Simulation summary

r2SCANh gives cubic HfO2 (Fm-3m) a calculated lowest direct band-gap energy E_dir of 5.151 eV. In experiments on HfO2 (monoclinic, P21/c), the smallest direct gap is 5.61 eV (powder, 300 K, diffuse reflectance).
r²SCAN gives a nanosheet of LuYCl6 (in-plane ε_xx = ε_yy = +1.5%) a calculated lowest direct band-gap energy E_dir of 5.778 eV.
HSE06+D3(BJ) predicts that Na3Cl2Br (No. 187) (biaxial ε_∥ = +3%, (0001) plane) has a calculated lowest direct band-gap energy E_dir of 5.231 eV.
GW (G0W0@PBE) predicts that CO2 (No. 227) has a calculated lowest direct band-gap energy E_dir of 6.467 eV.
PBE0 predicts that marcasite FeS2 (Pnnm) has a calculated lowest direct band-gap energy E_dir of 3.454 eV.
LDA gives AlIn3O6 (R3) (-3% biaxial strain in the (10-10) plane, other dimensions held) a calculated lowest direct band-gap energy E_dir of 1.861 eV.
HSE06@PBE gives WSO6 (No. 99) a calculated lowest direct band-gap energy E_dir of 3.239 eV.
PBEsol gives Si3GeSn2 (No. 44) (+1% strain applied along the [010] axis) (remark: doubtful: the gap is so narrow that the bands may be crossed or inverted) a calculated lowest direct band-gap energy E_dir of 0.130 eV.